Computed values

1. face-centered cubic lanthanum: optB86b-vdW mean Fermi velocity 4.150 10⁵ m/s
2. Cu<sub>4</sub>O<sub>8</sub>SiSn in P2/m, +3% biaxial (001) strain at constant perpendicular cell length: GGA-PBE mean distance to the nearest neighbour 1.913 Å, shortest distance from Sn to its first shell of neighbours 2.072 Å, longest distance from Sn to its first shell of neighbours 2.196 Å
3. O<sub>4</sub>TiV in I-4m2, initially of Imm2 symmetry: SCAN net moment 0.17 μB/atom
4. Si2GeO6 in C222: r²SCAN energy of formation -2.60 eV/atom
5. Bi<sub>3</sub>S<sub>6</sub>Sb, 2D sheet: PBEsol+D3(BJ) (remark: doubtful) ionization energy 6.02 eV
6. BaNCTeCl in P21/m, +1.2% biaxial strain in the (100) plane: GGA-PBE (remark: doubtful) hole mass (harmonic mean over directions) 1.743 m_e
7. CsFeO<sub>6</sub>Te<sub>2</sub> in P6<sub>3</sub>mc: PBE+U net moment 0.50 μB/atom
8. ferroelectric lithium niobate in R3c, ε_[0001] = +0.8%, uniaxial: GGA-PBEsol static permittivity 37.7; vs observed: unstrained LiNbO3 (R3c): static permittivity 28 (single crystal, 298 K, component along modulating field)
9. AsIn<sub>6</sub>O<sub>8</sub>P in P23: LDA hole mass (harmonic mean over directions) 0.240 m_e
10. PtW in Pmma: PBE+SOC density of states within about 0.2 eV of the Fermi level 0.667 states/eV per atom, mean Fermi velocity 3.798 10⁵ m/s
11. wurtzite GeSi in P6<sub>3</sub>mc, +2.4% biaxial (10-10) strain at constant perpendicular cell length: GGA-PBEsol lowest optical phonon at the zone centre (negative if imaginary) 72.14 cm⁻¹
12. ZnSnO3 in Pnma: HSE06 computed smallest direct gap 3.063 eV; vs observed: ZnSnO3 (R-3): optical gap 3.7 eV (at an unstated temperature, by optical absorption)
13. CdCl<sub>4</sub>Mn, 2D sheet, uniaxial strain of -1% in the sheet plane, transverse to the shortest primitive vector: GGA-PBEsol (remark: doubtful: the result may have an error that comes from the set-up or the analysis) mean electron mass 1.64 m_e
14. ZrSSe, sheet: GGA-PBEsol (remark: doubtful) electron affinity 5.18 eV
15. PbCaTi2O6 in P4/mmm: GGA-PBEsol volume 11.7 Å³/atom
16. NbO<sub>6</sub>Pb<sub>2</sub>Sc in Pmm2, -1% (010) biaxial strain: GGA-PBE (remark: doubtful) mean electron mass 0.78 m_e
17. CaLa<sub>2</sub>O<sub>6</sub>Ti in R-3: GGA-PBEsol volume 13.4 Å³/atom
18. C<sub>6</sub>Si<sub>5</sub>Sn in P3m1: PBE0@PBE computed band gap 2.39 eV
19. monoclinic rubidium dihydrogen phosphate in P2<sub>1</sub>/c: GGA-PBE lattice constant a 7.818 Å, lattice constant b 6.405 Å, lattice constant c 9.564 Å, density 2.670 g/cm³, mean distance to the nearest neighbour 1.465 Å, β of the conventional cell 108.6 °; vs observed: RbH2PO4 (tetragonal, I-42d): density 2.866 g/cm³ (293 K)
20. Ga2AlPAs2 in Imm2: MACE-MPA-0+D3(BJ) (machine-learned potential) energy of formation -0.39 eV/atom
21. WC-type tungsten mononitride, pressurized to 8 GPa: SevenNet-0 (machine-learned potential) volume 10.2 Å³/atom; vs observed: WN (P-6m2) at ambient pressure: volume 10.23 Å³/atom (diffraction)
22. AgInO in P-42m: AM05 density of states within about 0.4 eV of the Fermi level 0.210 states/eV per atom
23. zincblende tantalum carbide, pressurized to 3 GPa: GGA-PBEsol volume 13.6 Å³/atom; vs observed: TaC (Fm-3m) at ambient pressure: volume 11.04 Å³/atom (diffraction)
24. rock-salt CrN in Fm-3m: SCAN (remark: not the ground state) net moment 1.48 μB/atom